Simulation summary

GLLB-SC run on Ga2S3 (Pbcn) finished: computed band gap = 1.55 eV [measured: Ga2S3 (Cc): band gap = 3.2 eV]
r2SCAN run on AgCNS (C2/c), at 8 GPa (remark: without LO-TO splitting) finished: highest Γ-point phonon frequency = 2214 cm-1 [measured: AgCNS (C2/c) at ambient pressure: highest zone-centre phonon = 2150 cm⁻¹ (powder, Raman)]